Calculated properties

Task: estimate the PBE result for kesterite-type Cu2HgSnS4.
Answer: mean atomic volume 22.1 Å3/atom

Task: estimate the PBE result for monoclinic Na2CO3 (biaxial ε_∥ = +1%, (010) plane).
Answer: mean atomic volume 12.1 Å3/atom
Experimentally, unstrained Na2CO3 (C2/m) has a volume of 11.56 Å³/atom (295 K, diffraction).

Q: What does r²SCAN give for Cd8Se3Te5 (space group Pm) (Pm order with 46% unlike pairs)?
A: The mean atomic volume is 32.8 Å3/atom.

Q: What does PBEsol give for LaRh3 (space group R-3m)?
A: The mean atomic volume is 17.6 Å3/atom.
In experiments on LaRh3 (R-3m), the volume is 18.06 Å³/atom (diffraction).

Q: What does LDA give for LiGa3 (space group Pm-3m)?
A: The mean atomic volume is 15.5 Å3/atom.

Task: estimate the PET-OMat-S (machine-learned potential) result for B2 NiAl (space group Pm-3m).
Answer: mean atomic volume 12.0 Å3/atom
As measured, it has a volume of 11.96 Å³/atom (diffraction).

Q: What does PBEsol give for InGa2P2As (space group Imm2) (uniaxially strained by +1.2% along [100])?
A: The mean atomic volume is 22.7 Å3/atom.

Task: estimate the PET-MAD-S 1.6 (machine-learned potential) result for HfZrC2 (space group P4/mmm).
Answer: mean atomic volume 12.8 Å3/atom

Q: What does PBE give for In3PSb2 (space group Fmmm) (remark: doubtful: the cell's symmetry or starting geometry may have kept it from a lower structure)?
A: The mean atomic volume is 26.6 Å3/atom.

Q: What does PBEsol give for Si3C2Ge (space group I-4m2) (biaxial ε_∥ = -1.5%, (001) plane)?
A: The mean atomic volume is 12.8 Å3/atom.

Q: What does PET-OMat-S+D3(BJ) (machine-learned potential) give for Na2Zn2O3 (space group P43212) (+2% biaxial strain in the (100) plane)?
A: The mean atomic volume is 13.1 Å3/atom.
In the lab, unstrained Na2Zn2O3 (P21/c) shows a volume of 12.91 Å³/atom (diffraction).

Task: estimate the PBEsol result for NbP (space group P63/mmc).
Answer: mean atomic volume 18.9 Å3/atom

Q: What does LDA give for Nb8C5N (space group Cmmm) (-1.5% biaxial strain in the (010) plane)?
A: The mean atomic volume is 11.8 Å3/atom.

Task: estimate the r²SCAN result for CsVI3 (space group P63/mmc) (AFM, alternating (0001) planes).
Answer: mean atomic volume 40.1 Å3/atom
When CsVI3 (P63/mmc) is measured, the volume is 38.72 Å³/atom (diffraction).

Task: estimate the EAM (force field) result for ZrTi5 (space group P-6m2).
Answer: mean atomic volume 18.8 Å3/atom

Q: What does LDA give for ZnSn (space group Pbca)?
A: The mean atomic volume is 22.0 Å3/atom.